According to GGA-PBEsol, ScZnIn<sub>2</sub> (P4/mmm, no. 123) has a density of states within about 0.2 eV of the Fermi level of 0.329 states/eV per atom, a mean Fermi velocity of 7.730 10⁵ m/s, a shear modulus (Hill average) of 47.59 GPa, a Young's modulus (Hill average) of 118.2 GPa, an elastic constant C11 of 133.0 GPa and an elastic constant C12 of 47.48 GPa.
At the GGA-PBEsol level, SrPb<sub>2</sub>SnTe<sub>4</sub> (P2/m, no. 10) (in the CaPb<sub>2</sub>SnTe<sub>4</sub> lattice) shows a lowest optical phonon at the zone centre (negative if imaginary) of 26.04 cm⁻¹.
According to GGA-PBEsol, ScNi<sub>4</sub>Pb (Cmmm, no. 65) has a volume of 14.6 Å³ per atom.
According to r²SCAN+rVV10, Mg<sub>4</sub>ZnS<sub>2</sub>Te<sub>3</sub> (R3m, no. 160) has a volume of 27.7 Å³ per atom.
At the GW (G₀W₀@HSE06) level, BaAl<sub>2</sub>SiSe<sub>6</sub> (P1, no. 1) shows a calculated smallest direct gap of 4.097 eV.
At the HSE level, BaWSe<sub>4</sub> (I4<sub>1</sub>/amd, no. 141) shows a calculated smallest direct gap of 1.770 eV.
According to HSE03, Y<sub>3</sub>Au<sub>2</sub>Si (P4/mmm, no. 123) (in the Y<sub>3</sub>Au<sub>2</sub>Ga lattice) has a density of states within about 0.2 eV of the Fermi level of 0.513 states/eV per atom.
According to GFN1-xTB (tight binding), SiC (P4<sub>2</sub>/mnm, no. 136) has a volume of 11.9 Å³ per atom. Experiment gives SiC (R3m) a volume of 10.34 Å³/atom (diffraction).
At the HSE12s level, Sc<sub>3</sub>Cu<sub>2</sub>Zn<sub>3</sub> (P-62m, no. 189) (in the Sc<sub>3</sub>Pd<sub>2</sub>Zn<sub>3</sub> lattice) shows a calculated band gap of 0.00 eV.
According to r²SCAN, Sc2MgZn (P4/mmm) has a density of states within about 0.2 eV of the Fermi level of 0.914 states/eV per atom, a Drude plasma energy (mean over directions) of 3.054 eV, a Drude plasma energy (in the basal plane) of 2.998 eV, a Drude plasma energy (along c) of 3.164 eV, a resistivity times mean free path, ρλ (mean over directions) of 16.46 10⁻¹⁶ Ω m² and a resistivity times mean free path, ρλ (in the basal plane) of 16.65 10⁻¹⁶ Ω m².
According to PET-OMAD-S (machine-learned potential), HfTi<sub>4</sub>MoN<sub>6</sub> (P4/mmm, no. 123) has an energy of formation of -1.65 eV per atom.
According to GGA-PBEsol, CdZn<sub>4</sub>SSe<sub>4</sub> (Imm2, no. 44) has an energy of formation of -0.66 eV per atom.
According to HSEsol, CsKZrF6 (P312) (-4.5% biaxial strain in the (10-10) plane) has a calculated smallest direct gap of 8.912 eV.
According to PET-MAD-S 1.6 (machine-learned potential), LuWN<sub>3</sub> (Pm, no. 6) has an energy of formation of -1.16 eV per atom.
According to DFT-LDA, SnWO<sub>5</sub> (Amm2, no. 38) has an energy of formation of -2.07 eV per atom.
According to HSE, Sc2SiTe (R-3m) (+1% biaxial strain in the (10-10) plane) has a lowest optical phonon at the zone centre (negative if imaginary) of 125.6 cm⁻¹.
At the vdW-DF level, KLiGeCl<sub>6</sub> (F-43m, no. 216) shows a lowest optical phonon at the zone centre (negative if imaginary) of -172.1 cm⁻¹.
At the r²SCAN level, In<sub>4</sub>GaAs<sub>4</sub>P (Imm2, no. 44) (remark: doubtful: the gap is so narrow that the bands may be inverted) shows a hole mass (harmonic mean over directions) of 0.059 m_e.
According to DFT-LDA, MgZrZn (P4/nmm, no. 129) (+1.2% (001) biaxial strain) has a density of states within about 0.2 eV of the Fermi level of 0.626 states/eV per atom and a mean in-plane stress, positive in tension of 1.150 GPa.
According to DFT-LDA, Y<sub>2</sub>Sc<sub>2</sub>SeS<sub>3</sub> (Pm, no. 6) (remark: doubtful: it includes the strain energy of another functional's geometry) has an energy of mixing from YScSe2 and YScS2 in the R3m structure of 30.95 meV/atom.
At the HSE level, TiLaP2 (R-3m, no. 166) (lattice parameters set to LaScP2 values) shows a calculated band gap of 0.00 eV.
According to HSE, K<sub>2</sub>NaP (F-43m, no. 216) has an energy of formation of -0.23 eV per atom.
According to SevenNet-0 (machine-learned potential), Mn2Fe2HfZrSi4 (C222) (+1.8% shear strain between [010] and [001]) (remark: doubtful: it relaxed to a cell whose proportions differ from the given one's by over 8%) has a lowest optical phonon at the zone centre (negative if imaginary) of 64.42 cm⁻¹.
At the r²SCAN level, InSiCN (P3m1, no. 156) shows a mean electron mass of 0.23 electron masses.